Simulation summary

formula, symmetry, case, method, remark, result, lab value
W₃MoSi₈, Cmmm, -, LDA, doubtful: it includes the strain energy of another functional's geometry, formation energy from the elements -0.46 eV per atom, -
Nb₂Cu (101), I4/mcm, 7.6 Å film, HSE06, doubtful: it includes the strain energy of another functional's geometry, surface energy σ 2.33 J/m², -
Cd₃SnTe₄, Pm3̄m, -, HSE06, -, calculated energy gap 0.00 eV, -
RuPtP (110), F4̄3m, 15.7 Å film, PBEsol, -, surface energy σ 1.99 J/m², -
YCo₂BGe, -, "film, in (100) orientation,, about 7 Å thick (on the ordered crystal's own axes), with Pt for the outermost Co", PBEsol, -, average nearest-neighbor distance 2.216 Å; geometric thickness (center to center of the outermost atoms) 5.888 Å; substituent–host nearest-neighbor distance in the film 2.110 Å, -
SnSi3CGe3, Amm2, -, r²SCAN, doubtful: it includes the strain energy of another functional's geometry, formation energy from the elements 0.46 eV per atom, -
Tl₃SeF, P2₁/m, -, MS0, doubtful: it includes the strain energy of another functional's geometry, formation energy from the elements -0.81 eV per atom, -
Ba2SrAg6, P-31m, "neutral Ag vacancy, 27-atom cell, from the pure elements", HSE06, doubtful: it includes the strain energy of another functional's geometry, defect formation energy 0.54 eV, -
CsRbBr₂F₂, Cmcm, -, r²SCAN, -, Debye temperature from elastic constants 152.8 K, -
H₄NI, P4/nmm, "S_I defect, 1 in 8", DD-r2SCANH, -, calculated energy gap between occupied and unoccupied states 3.772 eV; total magnetization of the cell 1 Bohr magnetons; highest spin magnetic moment among all atomic sites 0.512 Bohr magnetons, -
Mg₂Cu₃P, P6₃/mmc, "Cd_Mg defect, 1 in 12", HSE06, doubtful: it includes the strain energy of another functional's geometry, energy of substitution 0.56 eV, -
WMoCrC₃, P3m1, "neutral v_Cr defect, 24-atom cell", HSE06, "doubtful: the average over energy may be far from the value at the Fermi level itself, and can even change the other way", DOS near E_F (about ±0.4 eV) 0.198 states/eV per atom, -
Nb₄Cr₄CN₃, Amm2, "O_N defect (site 2 of 2), 1 in 6", r²SCAN, -, energy of substitution -1.61 eV, -
CuMnBiSe₃, P2₁/m, -, LDA, not the ground state, magnetic moment 0.83 μB per atom, -
CsRbMnI₆, F4̄3m, -, AM05+U, -, magnetic moment 0.40 μB per atom, -
SbAsS3, Pnma, "Pb substituting for Sb, 1 in 8", HSE06+D3(BJ), doubtful: it includes the strain energy of another functional's geometry, energy of substitution 0.09 eV, -
InHf₂Zr₃N₄, C2/m, -, optB88-vdW, -, DOS near E_F (about ±0.4 eV) 0.512 states/eV per atom, -
SnTiO₃ (010), P2₁/m, 3.7 Å film, MS1, -, IP 6.11 eV, -
CrPd4, I4/m, -, PET-OMat-S (machine-learned potential), not the ground state, elastic tensor component C44 86.47 GPa; Poisson's ratio (Hill) 0.308; longitudinal acoustic velocity (polycrystalline average) 4.432 km/s; polycrystalline shear wave velocity 2.333 km/s; Debye temperature from elastic constants 314.6 K, -
BaAgI₃ (001), C2/m, 10.2 Å film, HSE06, -, surface energy σ 0.12 J/m², -
YCo₂Zn₁₀, C2/m, "neutral v_Zn defect (14-fold site), 26-atom cell, from the pure elements", PET-OMat-S (machine-learned potential), -, defect formation energy 1.06 eV, -
Cr, Im3̄m, "Pt_Cr defect, 1 in 32", r²SCAN, "doubtful: the cells may be in different spin or electronic states, so their differences needn't come from the stated change", DOS near E_F (about ±0.4 eV) 0.230 states/eV per atom, -
BaLaAgS3, Cmcm, "Cl substituting for S (5-fold site), 1 in 18", r²SCAN, -, energy of substitution 0.49 eV, -
double perovskite Ca₂AlNbO₆, -, "neutral v_Nb defect, 40-atom cell", r²SCAN, -, total magnetization of the cell 5 Bohr magnetons; highest spin magnetic moment among all atomic sites 0.663 Bohr magnetons, -
Pt₅Sn₂, P4/mmm, -, r²SCAN, -, formation energy from the elements -0.39 eV per atom, -
Zr₂TiNbN₄ (112̄0), P6̄m2, 7.6 Å film, r²SCAN, -, work function 3.86 eV, -
Mg2Si, Fm-3m, "Cr substituting for Mg, 1 in 32", DSH, -, calculated largest energy gap near the Fermi level 0.241 eV; calculated energy gap between occupied and unoccupied states 0.000 eV; total magnetization of the cell 4 Bohr magnetons; highest spin magnetic moment among all atomic sites 4.150 Bohr magnetons, undoped Mg2Si (Fm-3m): band gap 0.77 eV (extrapolated to 0 K)
Ca3N2, P-3m1, "(10-11) surface, 8.9 Å film", r2SCAN+D3(BJ), -, electron affinity (EA) 1.40 eV, -
GaAlSeS, P3m1, "ultrathin sheet, 1 layer", vdW-DF3-opt1, doubtful, IP 5.64 eV, -
RhAuIn₄ (101), P4/mmm, 7.4 Å film, BEEF-vdW, doubtful: it includes the strain energy of another functional's geometry, surface energy σ 0.61 J/m², -
BaPdAgSb₂, Cmme, "Bi_Sb defect (4-fold site), 1 in 12", PET-MAD-S 1.6 (machine-learned potential), -, energy of substitution 0.29 eV, -
Ba₂TiSnO₆, Fm3̄m, "Pb_Ba defect, 1 in 8", r²SCAN, -, energy of substitution 4.52 eV, -